Ca2AlTaO6 (P4/mmm)
functional: SevenNet-l3i5+D3(BJ) (machine-learned potential)
lowest zone-centre optic mode frequency (negative when imaginary): -64.90 cm^-1

tetradymite-type Sb2SeTe2 (R-3m), +1.6% isotropic strain within the (0001) plane
functional: PBE+D3(BJ)
lowest zone-centre optic mode frequency (negative when imaginary): 49.14 cm^-1

Al3P2As (P3m1)
functional: AM05
calculated band gap: 1.29 eV

Mg4SnSiO8 (I-4)
functional: DFT (PBEsol)
mass per unit volume: 3.530 g/cm3
mean nearest-neighbor separation: 1.840 Å
cell parameter a: 7.179 Å
c-axis length: 6.790 Å
average nearest-neighbor distance at the 4-coordinate Mg site: 1.975 Å

WSiC2 (R3m)
functional: MACE-MPA-0 (machine-learned potential)
cell volume per atom: 11.5 A^3/atom

In2SeS, nanosheet
functional: WC
remark: doubtful
IP: 6.30 eV

Co (Fm-3m)
functional: WC
D(E) averaged from about 0.2 eV below to about 0.2 eV above E_F: 1.124 states/eV per atom
average v_F: 3.855 10⁵ m/s
spin polarization near E_F: -73.13 %
maximum spin magnetic moment on a single atom: 1.691 μB
experiment: Co (cubic close-packed (fcc), nanocrystalline, Fm-3m): ordered moment 1.8 μB (film, 21.6 nm, for Co, 300 K, SQUID magnetometry)

TiSiO4 (Cmmm), -0.5% isotropic strain within the (001) plane
functional: hybrid DFT (HSE06)
calculated lowest direct band-gap energy E_dir: 2.665 eV